RhNaS₂ (P3̄m1), uniaxial strain ε = +2% along [112̄0] | r2SCAN+D3(BJ)-ATM | E_strained − E_unstrained 2.930 meV atom⁻¹ | uniaxial stress σ (positive in tension) 2.699 GPa
NbTaHf (I4mm) | r2SCAN | DOS within ~0.2 eV of E_F 1.290 states/eV per atom | Fermi-surface average of v_F 3.870 10⁵ m/s | Drude plasma energy ħω_p averaged over directions 5.696 eV | unscreened plasma energy in the basal plane 6.187 eV | free-carrier plasma energy in the c direction 4.556 eV | direction-averaged ρλ 6.908 10⁻¹⁶ Ω m²
SiP (P3̄m1) | HSE12s | computed band gap E_g 0.9 eV; vs experimental value: SiP (Cmc21): band gap = 1.71 eV
PtZrBa₂O₆ (Fm3̄m) | PET-OMat-S (machine-learned potential) | volume per atom 14 A^3/atom
In3AlAs4 (P-43m) | r2SCAN | heat of formation -0.4 eV atom⁻¹
AuPd2In (I4/mmm) | PBEsol (remark: without LO-TO splitting) | ω_max(Γ) 186 cm^-1
AlNa₂H₅ (P4/mmm) | vdW-DF3-opt1 | computed band gap E_g 1.8 eV
Al₇La₂Mg (P4̄m2) | HISS | computed band gap E_g 0.0 eV
NiAu2Zn3 (P4/mmm) | BEEF-vdW | heat of formation -0.2 eV atom⁻¹
Hg₅S₂SeTe₂ (R3m) | rMS-RPBEl (remark: doubtful: it includes the strain energy of another functional's geometry) | heat of formation -0.1 eV atom⁻¹
PtMgSrGe₂ (I4̄m2), biaxial ε_∥ = +1.5%, (001) plane | HSE06 (remark: without LO-TO splitting) | ω_max(Γ) 281 cm^-1
6H-ZnS, under 3 GPa pressure | r2SCAN+D4 | computed direct gap E_g,dir 2.942 eV; vs experimental value: ZnS (6H, P63mc) at ambient pressure: band gap = 3.84 eV